Computed values

rhombohedral MoTi5ZrN7 (space group No. 160) / SevenNet-l3i5 (machine-learned potential) / bulk modulus: 282 GPa
monoclinic MoIrAu (space group No. 11), constrained to the MoIrNi lattice / MACE-MPA-0 (machine-learned potential) / bulk modulus: 546 GPa
trigonal Sn4Si7C (space group No. 156) / DFT-PBEsol / bulk modulus: 71 GPa
SrRuO3 (space group P63mc) / DFT-PBEsol / bulk modulus: 70 GPa [measured: SrRuO3 (orthorhombic perovskite, Pnma): bulk modulus 192 GPa (powder, 300 K, high-pressure XRD equation of state)]
orthorhombic Mg3ZnO4 (space group No. 65) / DFT-PBEsol / bulk modulus: 164 GPa
tetragonal Np2Pt2Tl (space group No. 127) / MACE-MPA-0 (machine-learned potential) (remark: not the ground state) / bulk modulus: 104 GPa
Ta4RhSi (space group I422) / DFT-PBEsol / bulk modulus: 234 GPa
hexagonal KBaAs (space group No. 189) / DFT-PBEsol / bulk modulus: 27 GPa
BaWO4 (space group I41/amd) / vdW-DF2 / bulk modulus: 54 GPa [measured: BaWO4 (scheelite, I41/a): bulk modulus 52 GPa (300 K, powder x-ray diffraction under pressure)]
monoclinic AlGaS2Se (space group No. 8) / DFT-r2SCAN / bulk modulus: 36 GPa
Sc6ZrTa (space group Pmm2) / MACE-MPA-0 (machine-learned potential) / bulk modulus: 67 GPa
MoMn2AlB4 (space group Pmmm) / MACE-MPA-0 (machine-learned potential) / bulk modulus: 219 GPa
cubic HfCo2Ga (space group No. 221) / PET-OMat-S (machine-learned potential) / bulk modulus: 149 GPa
orthorhombic PdAu5Zn4 (space group No. 65), constrained to the PdAu5Cu4 lattice / DFT-PBEsol / bulk modulus: 206 GPa
tetragonal Cr2Pt3Cu (space group No. 123) / PET-OMat-S (machine-learned potential) / bulk modulus: 200 GPa
hexagonal BaAu2 (space group No. 191), constrained to the BaGe2 lattice / MACE-MPA-0 (machine-learned potential) / bulk modulus: 54 GPa
Cu2TiS3 (space group Cc) / PET-OMAD-S (machine-learned potential) / bulk modulus: 81 GPa
rhombohedral GdOH (space group No. 166) / DFT-PBEsol / bulk modulus: 111 GPa
PtPd3Fe4 (space group I4/mmm) / EAM (force field) / bulk modulus: 179 GPa
cubic NaCaTlSn (space group No. 216) / rev-vdW-DF2 / bulk modulus: 32 GPa
orthorhombic SrB2S4 (space group No. 66) / PET-MAD-S 1.6 (machine-learned potential) / bulk modulus: 48 GPa
orthorhombic K2AgAuS2 (space group No. 40) / DFT-PBEsol / bulk modulus: 38 GPa
tetragonal PtCo8 (space group No. 139) / PET-OMat-S (machine-learned potential) / bulk modulus: 169 GPa
trigonal TaMoCo8Al2 (space group No. 156) / SevenNet-l3i5 (machine-learned potential) / bulk modulus: 202 GPa